DFT results

1. In4GaBP3As3 (Cm, No. 8): DFT-r2SCAN calculated band gap 0.56 eV
2. BaS2 (C2/c, No. 15), neutral missing Ba atom, 24-atom cell: DFT-PBE mean outward shift of the defect site's first shell of neighbours 0.052 Å, largest shift of a host atom 0.157 Å
3. Ta2W2CN3 (Fmm2, No. 42): DFT-PBEsol energy of formation -0.83 eV/atom
4. Pb4CdTe5 (I4/m, No. 87): PET-OMAD-S (machine-learned potential) energy of formation -0.34 eV/atom
5. CsO (Immm, No. 71): DFT-PBEsol hole mass (harmonic mean over directions) 1.509 m_e
6. ordered Sn0.5Ge0.25Si0.25 (Pmm2, No. 25): DFT-PBEsol lattice constant a 4.227 Å, lattice constant b 4.288 Å, lattice constant c 6.091 Å
7. In2Al5AsSb6 (P1, No. 1), neutral In-on-Sb antisite (site 5 of 6), 28-atom cell, from the pure elements: DFT-PBEsol defect formation energy 1.83 eV
8. geikielite (MgTiO3), (0001) face, 4.6 Å film: DFT-r2SCAN surface energy 1.25 J/m2
9. CoPd2Ni (Pmm2): DFT-PBEsol (remark: without LO-TO splitting) top optical phonon 241 cm-1
10. ordered Mg0.75Zn0.25O (Pm-3m, No. 221), Ag-for-Zn substitution, 1 in 4: mBJ (remark: doubtful) net spin moment of the cell 1 μB, largest spin moment on one atom 0.348 μB
11. Al5N2P2As (11-20) surface (R3m, No. 160), 3.6 Å film: RPBE calculated smallest direct gap 1.908 eV
12. PdNi (R-3m), (11-20) surface, 4.0 Å film: DFT-PBEsol density of states within about 0.2 eV of the Fermi level 1.896 states/eV per atom, spin polarisation near the Fermi level -75.23 %, largest spin moment on one atom 0.909 μB
13. 3C-SiC (F-43m), neutral Si-on-C antisite, 54-atom cell, Si-rich: SevenNet-l3i5 (machine-learned potential) defect formation energy 2.34 eV
14. cubic perovskite BaSnO3, neutral native Sn interstitial, 35-atom cell: DFT-r2SCAN calculated widest gap near the Fermi level 1.182 eV, calculated gap between filled and empty levels 0.000 eV; vs measured: undoped BaSnO3 (perovskite, Pm-3m): band gap = 3.1 eV
15. rh-In2O3 (0001) surface, 7.4 Å film: PBE0@PBE calculated smallest direct gap 3.599 eV; vs measured: bulk In2O3 (cubic, Ia-3): band gap = 2.8 eV (direct)
16. CaAgGaSb2 (P3m1, No. 156), In-for-Ca substitution, 1 in 6: DFT-PBEsol substitution energy 2.07 eV
17. ordered NaCl0.5Br0.5 (R-3m, No. 166): vdW-DF calculated widest gap near the Fermi level 4.513 eV, calculated gap between filled and empty levels 4.513 eV
18. TiVFe2 (P4/mmm), (110) surface, 6.1 Å film: DFT-PBEsol surface energy 2.67 J/m2
19. ordered Ge0.5Si0.5O2 (P21, No. 4), neutral missing O atom (site 3 of 4), 24-atom cell, from the pure elements: rev-vdW-DF2 (remark: doubtful: it includes the strain energy of another functional's geometry) defect formation energy 5.16 eV
20. zinc-blende AlAs (F-43m): DFT-r2SCAN volume 22.9 Å³/atom; vs measured: volume = 22.67 Å³/atom (diffraction)
21. Y2AlSnSi2 (C2/m, No. 12): DFT-PBEsol volume 20.5 Å³/atom
22. ordered PbZr0.5Ti0.5O3 (Pmm2, No. 25), neutral missing O atom (next to 1 Zr), 30-atom cell, from the pure elements: DFT-PBEsol defect formation energy 5.00 eV
23. TiTa2N3 (I4/mmm), neutral Ti-on-Ta antisite, 30-atom cell, from the pure elements: DFT-r2SCAN (remark: doubtful: it includes the strain energy of another functional's geometry) defect formation energy -2.23 eV
24. cubic InP (110) surface (F-43m, No. 216), 12.5 Å film: DFT-PBEsol electron affinity 4.11 eV; vs measured: electron affinity = 4.4 eV ((110) face, derived from the photoelectric threshold)